DFT results

| Compound | Space group | System | observed | Theory | Remark | Result |
|---|---|---|---|---|---|---|
| Li2H4O2BrI | Pmm2 | N substituting for O (site 1 of 2), 1 in 8 | - | PBEsol | doubtful | largest single-site spin moment (m_max) 0.227 μB |
| Al₂C₂Ti₃V | P-3m1, no. 164 | Ta(Ti) (site 3 of 3), with 16.7% tantalum | - | HSE06 | - | mean density of states in a window of roughly ±0.4 eV centred on EF 0.287 states/eV per atom |
| BaSrSbI | R3m | Ge substituting for Sb, 1 in 7 | - | PBEsol | doubtful | calculated largest energy gap near the Fermi level 0.557 eV |
| Pd₃SSeTe₄ | Cm, no. 8 | - | - | r²SCAN | - | mean density of states in a window of roughly ±0.4 eV centred on EF 0.443 states/eV per atom |
| Al₁₉La₇Pt₂₈Sn₂ | P1, no. 1 | short dopant–dopant distance | - | PBEsol | - | mean density of states in a window of roughly ±0.4 eV centred on EF 0.320 states/eV per atom; E_int of the pair (< 0 for attraction) -1.234 eV |
| hexagonal CdTe | - | Zr(Cd), 1-in-18 replacement | CdTe (P63mc): band gap 1.47 eV (film, UV-Vis absorption) | PBEsol | doubtful: the moment doesn't fit the electron count, so bands are partly filled on this k-mesh | calculated largest energy gap near the Fermi level 0.857 eV; calculated E_LUMO − E_HOMO 0.000 eV |
| AlCuPdPt | Fmmm, no. 69 | - | - | LDA | - | mean density of states in a window of roughly ±0.4 eV centred on EF 0.244 states/eV per atom |
| CHf₂N(110) surface | P4/nmm, no. 129 | film thickness 11.4 Å | - | r²SCAN+SOC | doubtful: it includes the strain energy of another functional's geometry | γ_surf 1.76 J m⁻² |
| PtRu₆(100) surface | C2/m, no. 12 | film thickness 13.3 Å | - | vdW-DF | doubtful: it includes the strain energy of another functional's geometry | γ_surf 2.46 J m⁻² |
| ordered Ta₀.₅Nb₀.₅Mo₀.₅W₀.₅Se₄ | Pm, no. 6 | - | - | rev-vdW-DF2 | - | cell volume per atom 21.1 A^3/atom |
| Ca2Pt3ZnSi4 | P-4m2 | neutral Si vacancy (site 3 of 3), 40-atom cell, from the pure elements | - | HSE06 | doubtful: it includes the strain energy of another functional's geometry | formation energy E_f 1.41 eV |
| SnS2 | Fm-3m | - | - | MS1 | - | mean density of states in a window of roughly ±0.4 eV centred on EF 0.800 states/eV per atom |
| In₃K₂ | I4/mmm, no. 139 | - | - | r²SCAN | - | calculated energy band gap 0.44 eV |
| ordered Hg₀.₂Zn₀.₈Se₀.₂Te₀.₈(010) surface | Cm, no. 8 | film thickness 8.6 Å | - | HISS | - | electron affinity χ 3.39 eV |
| MoRh₄Zr₅ | P4/mmm, no. 123 | - | - | PBEsol | - | cell volume per atom 17.4 A^3/atom |
| Pt₂Rh₇(0001) surface | P-31m, no. 162 | film thickness 13.2 Å | - | mBEEF | - | WF 5.18 eV |